PBE predicts that Hf2ZrB6 (space group R-3m) has a volume of 10 Å³ per atom. PET-OMAD-S (machine-learned potential) gives α-tungsten ((001) plane strained biaxially by -1%) a volume of 16 Å³ per atom. Measurements on unstrained W (Im-3m) find a volume of 15.85 Å³/atom (298 K, diffraction). AM05 gives cubic boron arsenide (space group F-43m) a volume of 14 Å³ per atom. Experimentally, it has a volume of 13.63 Å³/atom (diffraction). SevenNet-0 (machine-learned potential) gives HfMoN2 (space group P-6m2) a volume of 11 Å³ per atom. MS2 predicts that zinc-blende aluminum arsenide (space group F-43m) ((111) plane strained biaxially by +1%) has a volume of 23 Å³ per atom. Experimentally, unstrained AlAs (F-43m) has a volume of 22.67 Å³/atom (diffraction). LDA predicts that La4P3Te (space group Pm-3m) has a volume of 28 Å³ per atom. LDA predicts that wurtzite magnesium oxide has a volume of 11 Å³ per atom. When MgO (Fm-3m) is measured, the volume is 9.34 Å³/atom (300 K, diffraction). revTPSS gives GaAlAs2 (space group P3m1) (uniaxially strained by +1.2% along [0001]) a volume of 23 Å³ per atom. r²SCAN predicts that C15 NaAu2 has a volume of 20 Å³ per atom. In experiments on NaAu2 (Fd-3m), the volume is 20.16 Å³/atom (diffraction). PET-OMAD-S+D3(BJ) (machine-learned potential) gives β-cristobalite silica (space group I-42d) ((001) plane strained biaxially by -1%) a volume of 14 Å³ per atom. In experiments on unstrained SiO2 (P3221), the volume is 12.54 Å³/atom (diffraction). r2SCAN+D3(BJ) gives SnGe (space group F-43m) ((001) plane strained biaxially by +0.8%) a volume of 29 Å³ per atom. GFN1-xTB (tight binding) gives zinc-blende gallium arsenide (external pressure of 3 GPa) a volume of 23 Å³ per atom. Experimentally, GaAs (F-43m) at ambient pressure has a volume of 22.59 Å³/atom (diffraction). PBEsol predicts that GeSi2 (space group I-4m2) has a volume of 21 Å³ per atom. PET-OMAD-S (machine-learned potential) predicts that B2AlN3 (space group P3m1) has a volume of 7 Å³ per atom. r²SCAN gives L12 YPt3 ((001) plane strained biaxially by +2%) a volume of 17 Å³ per atom. When unstrained YPt3 (Pm-3m) is measured, the volume is 16.93 Å³/atom (diffraction). PET-OMAD-S (machine-learned potential) predicts that SrAg3 (space group Pm-3m) has a volume of 22 Å³ per atom. SevenNet-l3i5 (machine-learned potential) predicts that rock-salt scandium nitride (space group Fm-3m) ((001) plane strained biaxially by +0.75%) has a volume of 12 Å³ per atom. In the lab, unstrained ScN (Fm-3m) shows a volume of 11.39 Å³/atom (diffraction). PBE gives wurtzite aluminum nitride a volume of 11 Å³ per atom. Experimentally, it has a volume of 10.43 Å³/atom (diffraction). LDA gives Al3GaSb4 (space group P-43m) a volume of 28 Å³ per atom. MACE-MPA-0 (machine-learned potential) gives beta′-AgCd a volume of 19 Å³ per atom. As measured, AgCd (Pm-3m) has a volume of 18.46 Å³/atom (diffraction). PBEsol gives Ni3AgIn2 (space group P-6m2) a volume of 16 Å³ per atom. PET-MAD-S 1.6 (machine-learned potential) predicts that tetragonal perovskite lead titanate ((001) plane strained biaxially by -0.8%) has a volume of 13 Å³ per atom. Experiment gives unstrained PbTiO3 (P4mm) a volume of 12.63 Å³/atom (diffraction). optB86b-vdW gives CsCl-type BePd a volume of 11 Å³ per atom. When it is measured, the volume is 11.13 Å³/atom (diffraction). PBEsol predicts that LaAuGe (space group P63mc) has a volume of 23 Å³ per atom. When it is measured, the volume is 23.45 Å³/atom (diffraction). LDA predicts that chalcopyrite lithium gallium telluride (space group I-42d) has a volume of 28 Å³ per atom. PBE predicts that sodium telluride (space group Fm-3m) ((001) plane strained biaxially by -0.8%) has a volume of 33 Å³ per atom. Experimentally, unstrained Na2Te (Fm-3m) has a volume of 32.42 Å³/atom (diffraction). vdW-DF-cx predicts that antifluorite lithium selenide (space group Fm-3m) (external pressure of 8 GPa) has a volume of 15 Å³ per atom. Measurements on Li2Se (Fm-3m) at ambient pressure find a volume of 18.05 Å³/atom (diffraction). PBEsol predicts that cadmium fluoride (space group P42/mnm) has a volume of 15 Å³ per atom. In the lab, CdF2 (Fm-3m) shows a volume of 13.03 Å³/atom (diffraction). PBE predicts that AlB2-type TiB2 (space group P6/mmm) has a volume of 9 Å³ per atom. When it is measured, the volume is 8.55 Å³/atom (diffraction). MEAM (force field) gives FeSi-type PtAl (external pressure of 2.5 GPa) a volume of 14 Å³ per atom. LDA gives rock-salt strontium oxide a volume of 16 Å³ per atom. Experimentally, it has a volume of 17.01 Å³/atom (diffraction). WC gives CdZnSSe (space group P3m1) a volume of 24 Å³ per atom.